First-principles data

Task: estimate the DFT-r2SCAN result for Ca5La3As6 [R3].
Answer: V/N 27 Å³ per atom

Q: What does DFT-r2SCAN give for Y5RhSi3 [P6_3/mcm]?
A: The crystal density is 4.97 g/cm^3, the E_compound − E_competing phases is 145 meV atom⁻¹, the crystal binding energy relative to isolated atoms is 5.17 eV atom⁻¹ and the D(E_F) is 0.27 per eV per atom.

Task: estimate the DFT-HSE06 result for Rb4Sn3Br12 [R-3].
Answer: calculated minimum direct energy gap 0.87 eV

Task: estimate the HSEsol result for Li2Mg3Te4 [P-42m].
Answer: calculated E_gap 3.1 eV

Q: What does DFT-r2SCAN give for PbS (lead sulfide) [Cmcm]?
A: The V/N is 27 Å³ per atom.
When PbS (Fm-3m) is measured, the volume is 26.06 Å³/atom (250 K, diffraction).

Q: What does DFT-r2SCAN give for AgCa2YSe4 [Cmmm]?
A: The crystal density is 4.87 g/cm^3, the E_compound − E_competing phases is 21 meV atom⁻¹ and the crystal binding energy relative to isolated atoms is 4.52 eV atom⁻¹.

Task: estimate the r²SCAN+rVV10 result for RbAlF4 [P-62m].
Answer: V/N 14 Å³ per atom
In experiments on RbAlF4 (P4/mbm), the volume is 13.84 Å³/atom (diffraction).

Q: What does DFT-PBE give for Na2PtP2 [Cmcm]?
A: The crystal density is 4.94 g/cm^3, the E_compound − E_competing phases is 176 meV atom⁻¹, the crystal binding energy relative to isolated atoms is 3.26 eV atom⁻¹ and the D(E_F) is 0.42 per eV per atom.

Q: What does DFT-r2SCAN give for Mn3IrN [P6_3/mmc]?
A: The crystal density is 10.23 g/cm^3, the E_compound − E_competing phases is 177 meV atom⁻¹, the crystal binding energy relative to isolated atoms is 4.65 eV atom⁻¹ and the D(E_F) is 0.56 per eV per atom.

Q: What does DFT-r2SCAN give for KFeO [I4/mmm]?
A: The ΔH_f is -1.1 eV atom⁻¹.

Q: What does DFT-r2SCAN give for Ba3AsI3 [Pmmm]?
A: The crystal density is 4.40 g/cm^3, the E_compound − E_competing phases is 23 meV atom⁻¹ and the crystal binding energy relative to isolated atoms is 3.70 eV atom⁻¹.

Q: What does DFT-HSE06 give for NaCaSb [F-43m]?
A: The calculated minimum direct energy gap is 2.52 eV.

Q: What does DFT-r2SCAN give for TiO2 (titanium dioxide) [I4/mmm]?
A: The V/N is 12 Å³ per atom.
In the lab, TiO2 (P42/mnm) shows a volume of 10.41 Å³/atom (diffraction).

Q: What does r²SCAN+rVV10 give for LaZrF7 [P2_1]?
A: The V/N is 17 Å³ per atom.

Task: estimate the r²SCAN+D4 result for (NH4P)(PNH2F2) [Pc].
Answer: calculated minimum direct energy gap 4.23 eV

Q: What does rev-vdW-DF2 give for Al(OH)2F [P-1]?
A: The net magnetic moment μ is 0.0 μ_B/atom.

Task: estimate the DFT-r2SCAN result for YbMgGe [P-62m].
Answer: ΔH_f -0.7 eV atom⁻¹

Q: What does DFT-r2SCAN give for LaMgBeH7 [P1]?
A: The calculated E_gap is 3.2 eV.

Task: estimate the DFT-r2SCAN result for Sc2In3Pb3 [Pmmm].
Answer: net magnetic moment μ 0.0 μ_B/atom

Task: estimate the DFT-r2SCAN result for TiAuIn [Cmcm].
Answer: largest site-resolved magnetic moment 1.22 μ_B, magnetisation μ_0M 0.00 T, magnitude of the spin polarisation of the Fermi-level density of states 0.0 % and magnetic energy difference ΔE = E_other − E_FM (lowest-energy other order) -19 meV per magnetic atom

Task: estimate the DFT-HSE06 result for monoclinic double perovskite strontium gadolinium tantalate.
Answer: calculated minimum direct energy gap 5.29 eV

Q: What does r²SCAN+U+rVV10 give for CaMnCl4 [I4_1/a]?
A: The net magnetic moment μ is 0.0 μ_B/atom.

Task: estimate the DFT-r2SCAN result for Li4CuTeO6 [C2/m].
Answer: calculated minimum direct energy gap 1.87 eV

Q: What does r²SCAN+U fit to orders, mean field give for CrMoO4 [Cmmm] (transition: Curie)?
A: The mean-field T_C from exchange constants fitted to the energies of magnetic configurations is 273 K.